Q: What does SevenNet-0 (machine-learned potential) give for TiAgAl2 (I-4m2)?
A: The volume is 16.5 A^3/atom.

Q: What does DFT (r2SCAN) give for RuO2 (ruthenium dioxide) (P42/mnm) (-3% isotropic strain within the (001) plane)?
A: The volume is 10.0 A^3/atom.
As measured, unstrained RuO2 (P42/mnm) has a volume of 10.45 Å³/atom (diffraction).

Q: What does PET-OMAD-S (machine-learned potential) give for NaYS2 (sodium yttrium sulfide) (R-3m)?
A: The volume is 22.1 A^3/atom.
Measurements on it find a volume of 22.49 Å³/atom (302 K, diffraction).

Task: estimate the DFT (PBEsol) result for A15 IrV3.
Answer: volume 13.2 A^3/atom
In the lab, it shows a volume of 13.70 Å³/atom (diffraction).

Q: What does DFT (LDA) give for AlN (aluminum nitride) (+1% isotropic strain within the (0001) plane)?
A: The volume is 10.4 A^3/atom.
When unstrained AlN (P63mc) is measured, the volume is 10.43 Å³/atom (diffraction).

Q: What does SevenNet-l3i5 (machine-learned potential) give for Al2C2Mo3Ti (P3m1)?
A: The volume is 13.6 A^3/atom.

Q: What does GFN1-xTB (tight binding) give for alpha-tin (Fd-3m) (at a pressure of 4 GPa)?
A: The volume is 32.4 A^3/atom.
Measurements on Sn (Fd-3m) at ambient pressure find a volume of 34.19 Å³/atom (diffraction).

Q: What does DFT (r2SCAN) give for B2 CuPd (Pm-3m)?
A: The volume is 13.2 A^3/atom.
In experiments on it, the volume is 13.34 Å³/atom (diffraction).

Task: estimate the DFT (PBEsol) result for ordered ZrTa0.5Nb0.5N2 (P-6m2).
Answer: volume 11.0 A^3/atom

Task: estimate the DFT (r2SCAN) result for Ba2N (R-3m) (at 2 GPa).
Answer: volume 32.6 A^3/atom
When Ba2N (R-3m) at ambient pressure is measured, the volume is 35.03 Å³/atom (293 K, diffraction).

Task: estimate the PET-OMAD-S (machine-learned potential) result for Sn3SrTe4 (Pm-3m).
Answer: volume 32.5 A^3/atom

Task: estimate the WC result for ordered Ga0.25Al0.75Sb0.5As0.5 (P-4m2).
Answer: volume 25.8 A^3/atom

Task: estimate the GFN1-xTB (tight binding) result for zinc-blende aluminum phosphide.
Answer: volume 21.5 A^3/atom

Task: estimate the DFT (LDA) result for ordered Cd0.5Hg0.5S (P-4m2).
Answer: volume 24.3 A^3/atom

Q: What does optB88-vdW give for Li2PdGa (F-43m)?
A: The volume is 14.3 A^3/atom.

Task: estimate the PBE+D3(BJ) result for ZnSiN2 (zinc silicon nitride) (R3m) (-0.75% isotropic strain within the (0001) plane).
Answer: volume 10.4 A^3/atom